[PBE+D3] β-InSe (remark: without LO-TO splitting): highest phonon wavenumber at q = 0 (without LO–TO splitting) = 227 cm^-1; vs expt.: highest zone-centre phonon = 226.7 cm⁻¹ (single crystal, Raman)
[r2SCAN] calcite-type FeBO3, +0.8% uniaxial strain along [0001] (remark: not the ground state): volume per atom = 9.1 Å^3/atom; vs expt.: unstrained FeBO3 (R-3c): volume = 8.95 Å³/atom (diffraction)
[GLLB-SC] Cd2SSe [#156], +0.5% uniaxial strain along [11-20]: calculated band-gap energy = 1.71 eV
[PBEsol] C15 NaPt2 [#227], at 2.5 GPa: lowest optical phonon frequency at Γ (imaginary shown as negative) = 72.53 cm^-1
[revPBE] VNi4Si10 [#166]: calculated band-gap energy = 0.00 eV
[MACE-MPA-0 (machine-learned potential)] Mg4PbSi [R3m]: formation energy = 0.05 eV per atom
[PBEsol] Cs2SnGeI6 [#83], -3% uniaxial strain along [100]: E_strain = 2.270 meV atom⁻¹, tension-positive uniaxial stress = -0.553 GPa
[revPBE] MnSi2 [#225]: magnetization M = 0.59 Bohr magnetons per atom
[AM05] La2YAlO6 [#187], on the lattice of La2ScAlO6: calculated band-gap energy = 3.53 eV
[PBE] LaCo2Zn [#194]: length of lattice vector a = 5.198 angstrom, c-axis lattice parameter = 16.95 angstrom
[PBEsol] GeCuPF [#123]: elastic constant C13 = 51.48 GPa, elastic constant C33 = 322.4 GPa, elastic constant C44 = 27.16 GPa, Poisson's ratio (Voigt–Reuss–Hill average) = 0.282, longitudinal sound velocity vl (polycrystalline) = 5.491 km/s, transverse sound velocity vt of the polycrystalline aggregate = 3.025 km/s
[LAK] VTiCN [#123]: near-Fermi-level density of states (DOS, window half-width ≈ 0.2 eV) = 0.486 states/eV per atom, mean carrier speed at the Fermi energy = 5.325 10⁵ m/s
[SevenNet-0 (machine-learned potential)] Mo6PtAl [#115], -1.5% uniaxial strain along [100]: volume per atom = 15.5 Å^3/atom
[PBEsol] CaLu2FeO6 [#148]: volume per atom = 11.9 Å^3/atom
[PBEsol] HfZrNbN3 [P3m1], +2.4% biaxial strain in the (0001) plane, other dimensions held: calculated band-gap energy = 0.00 eV
[HSE06] LiCrO2 [C2/m]: largest on-site spin moment = 2.845 Bohr magnetons; vs expt.: LiCrO2 (R-3m): ordered moment = 2.68 μB (for Cr, give or take 0.13)
[PBEsol] YGaAl2O6 [Pm]: formation energy = -2.80 eV per atom
[PBEsol] LiHF2 [#166]: formation energy = -2.38 eV per atom; vs expt.: formation enthalpy = -225.22 kcal/mol (298 K)
[PBE+D3(BJ)] Ga3TeSe2 [#8], -3.6% biaxial strain in the (001) plane, other dimensions held: effective mass of electrons = 0.25 m₀
[HSEsol] LaY2ScO6 [#156]: calculated smallest valence-to-conduction band gap at the same k-point = 5.400 eV
[MACE-MPA-0 (machine-learned potential)] In4P3As [#38], +1% uniaxial strain along [001]: volume per atom = 27.4 Å^3/atom
[PBE] BN [F-43m], +2% biaxial strain in the (001) plane: static dielectric constant κ = 7.2; vs expt.: unstrained BN (zincblende, F-43m): static permittivity = 7.1
[r2SCAN] HfTa4C5 [#166], -1% biaxial strain in the (0001) plane: calculated band-gap energy = 0.00 eV
[PBEsol] WMoSi4 [#3], +4.5% uniaxial strain along [100]: volume per atom = 13.7 Å^3/atom
[HSE03] Pb6SSe4Te [#187]: calculated smallest valence-to-conduction band gap at the same k-point = 1.203 eV
[r2SCAN+rVV10] Cr2ZrCN2 [I4mm], -1.2% biaxial strain in the (001) plane: near-Fermi-level density of states (DOS, window half-width ≈ 0.2 eV) = 0.403 states/eV per atom, spin polarization near the Fermi level = 64.38 %, largest on-site spin moment = 2.823 Bohr magnetons
[PBEsol] B1 BaSe (remark: without LO-TO splitting): highest phonon wavenumber at q = 0 (without LO–TO splitting) = 108 cm^-1; vs expt.: highest zone-centre phonon = 100 cm⁻¹ (infrared reflection TO mode)
[PET-OMAD-S+D3(BJ) (machine-learned potential)] CuPt-ordered In2PAs, +3% biaxial strain in the (0001) plane, other dimensions held (remark: without LO-TO splitting): highest phonon wavenumber at q = 0 (without LO–TO splitting) = 297 cm^-1
[HSE06@PBE] Na2TaNbO6 [#146], +2% biaxial strain in the (0001) plane: calculated smallest valence-to-conduction band gap at the same k-point = 4.351 eV
[r2SCAN] SrCoB3O7 [#67]: largest on-site spin moment = 3.050 Bohr magnetons
[LDA] Al2Ga3N3As2 [#160]: formation energy = -0.32 eV per atom
[PBEsol] Cr3MnSi4 [R3]: volume per atom = 11.7 Å^3/atom